We ran r2SCAN on monoclinic HfSi5Ge6 (space group No. 5) and found that its lowest optical phonon at the zone centre (negative if imaginary) is 61.69 cm⁻¹.

When Ta3SnS6 (space group P63/mcm) (+1% biaxial strain in the (11-20) plane) is calculated with PBEsol, the density of states within about 0.4 eV of the Fermi level is 0.261 states/eV per atom, the energy relative to the unstrained cell is 1.830 meV/atom and the mean in-plane stress, positive in tension is 1.498 GPa.

We ran r2SCAN on cubic HfSn3Se8 (space group No. 221) and found that its formation energy is -0.3 eV/atom.

We ran PBE on bcc Fe (space group Im-3m) (-2.4% uniaxial strain along [001]) and found that its density of states within about 0.2 eV of the Fermi level is 0.928 states/eV per atom, its mean Fermi velocity is 4.226 10⁵ m/s, its spin polarisation near the Fermi level is 44.46 % and its largest spin moment on one atom is 2.114 μB. Measurements on unstrained Fe (bcc, Im-3m) find an ordered moment of 2.22 μB (for Fe, polarised neutron diffraction).

We ran optB88-vdW on trigonal TaWMo2Se8 (space group No. 156) (remark: doubtful: it includes the strain energy of another functional's geometry) and found that its formation energy is -0.6 eV/atom.

When TiMoSi4 (space group F222) (+1% uniaxial strain along [100]) is calculated with PBEsol, the longest distance from Ti to its first shell of neighbours is 3.174 Å and the mean transverse strain is -0.158 %.

When monoclinic CaBAs (space group No. 12) (-2.4% isotropic strain within the (001) plane) is calculated with r2SCAN, the density of states within about 0.2 eV of the Fermi level is 0.628 states/eV per atom, the energy relative to the unstrained cell is 5.293 meV/atom and the mean in-plane stress, positive in tension is -1.723 GPa.

We ran PBEsol on cubic YNbMo4 (space group No. 216) and found that its density of states within about 0.2 eV of the Fermi level is 0.550 states/eV per atom.

We ran MACE-MPA-0 (machine-learned potential) on α-ZnSO4 and found that its volume is 12 Å³/atom. Experimentally, it has a volume of 11.55 Å³/atom (diffraction).

When RhNiAl2 (space group P4/mmm) is calculated with PBE, the volume is 13 Å³/atom.

We ran GFN1-xTB (tight binding) on trigonal Ga5AlAs6 (space group No. 156) and found that its volume is 24 Å³/atom.

We ran PBEsol on orthorhombic Ir2NiCoAl4 (space group No. 65) and found that its density of states within about 0.2 eV of the Fermi level is 0.407 states/eV per atom.

We ran MACE-MPA-0+D3(BJ) (machine-learned potential) on ZrTiO4 (space group I41/amd) (+1.5% biaxial strain in the (100) plane) and found that its energy relative to the unstrained cell is 6.615 meV/atom and its mean in-plane stress, positive in tension is 5.369 GPa.

When hcp Pd (space group P63/mmc) (started as hcp) is calculated with EAM (force field), the shear modulus (Hill average) is 35.07 GPa, the Young's modulus (Hill average) is 99.20 GPa and the energy relative to the fcc structure is 3.02 meV/atom. As measured, Pd (Fm-3m) has a shear modulus of 43 GPa (polycrystal, coarse-grained, fully dense). As measured, Pd (fcc, Fm-3m) has a Young's modulus of 115 GPa (293 K, static).

We ran PBEsol on monoclinic NbW2Mo3 (space group No. 12) (-0.8% isotropic strain within the (001) plane) and found that its density of states within about 0.2 eV of the Fermi level is 0.470 states/eV per atom.

When trigonal SnPb3Ge4 (space group No. 156) is calculated with PET-MAD-S 1.6 (machine-learned potential) (remark: without LO-TO splitting), the highest zone-center phonon frequency is 242 cm-1.